Computed values

At the PET-MAD-S 1.6 (machine-learned potential) level, NaK2Br3 (space group I4/mmm) shows an atomic volume of 33 A^3/atom. According to SevenNet-0 (machine-learned potential), Ca3ZnAl3Cd2 (space group P-62m) (remark: doubtful: it relaxed to a cell whose proportions differ from the given one's by over 8%) has an atomic volume of 23 A^3/atom. According to DFT-r2SCAN, Ca2PdAu (space group Immm) has an atomic volume of 23 A^3/atom. At the optB88-vdW level, fluorite-type barium difluoride shows an atomic volume of 20 A^3/atom. In the lab, it shows a volume of 19.86 Å³/atom (diffraction). At the optB88-vdW level, ordered Sn0.5Ge0.5 (space group Pmma) shows an atomic volume of 30 A^3/atom. At the DFT-PBEsol level, RbKS (space group P4_2/mmc) shows an atomic volume of 36 A^3/atom. According to SevenNet-0 (machine-learned potential), MgTiTeO6 (space group P312) has an atomic volume of 12 A^3/atom. At the SevenNet-0 (machine-learned potential) level, ZnMoF6 (space group R-3) shows an atomic volume of 15 A^3/atom. At the DFT (LDA) level, ruthenium tetraoxide (space group I-42m) (pressurized to 1.5 GPa) shows an atomic volume of 13 A^3/atom. At the DFT-HSE06 level, γ'-MoC (space group P63/mmc) shows an atomic volume of 10 A^3/atom. According to DFT-r2SCAN, Ba2CuZnSn2 (space group P-6m2) has an atomic volume of 31 A^3/atom. According to DFT-HSE06, NiZrF6 (space group R-3) has an atomic volume of 16 A^3/atom. At the DFT-PBEsol level, YScAl2N4 (space group P4mm) shows an atomic volume of 11 A^3/atom. At the DFT-HSE06 level, MgTaZn2 (space group Fm-3m) shows an atomic volume of 16 A^3/atom. At the HISS level, La2AsS (space group P4/mmm) shows an atomic volume of 27 A^3/atom. At the DFT-r2SCAN level, Ta2Ru2RhCo3 (space group C2/m) shows an atomic volume of 13 A^3/atom. According to DFT-r2SCAN, InGaAl2N4 (space group R-3m) (ε_[0001] = -3%, uniaxial) has an atomic volume of 9 A^3/atom. According to DFT-PBEsol, InAlTe3 (space group Cc) has an atomic volume of 33 A^3/atom. At the MACE-MPA-0 (machine-learned potential) level, LaYBi2 (space group R-3m) ((10-10)-plane biaxial strain: -0.5%) shows an atomic volume of 34 A^3/atom. At the GFN1-xTB (tight binding) level, Be3HgTe4 (space group P-43m) (+3% biaxial strain in the (110) plane) shows an atomic volume of 25 A^3/atom. At the MACE-MPA-0 (machine-learned potential) level, CsInS2 (space group I-4m2) shows an atomic volume of 31 A^3/atom. According to DFT-PBEsol, Be2ZnSe3 (space group Cc) (+2.4% biaxial strain in the (001) plane) has an atomic volume of 19 A^3/atom. According to PET-MAD-S 1.6+D3(BJ) (machine-learned potential), PtCl3I (space group C2/m) ((001)-plane biaxial strain: -1.2%) has an atomic volume of 25 A^3/atom. According to DFT-PBEsol, Sc2MoAl3 (space group R-3m) has an atomic volume of 18 A^3/atom.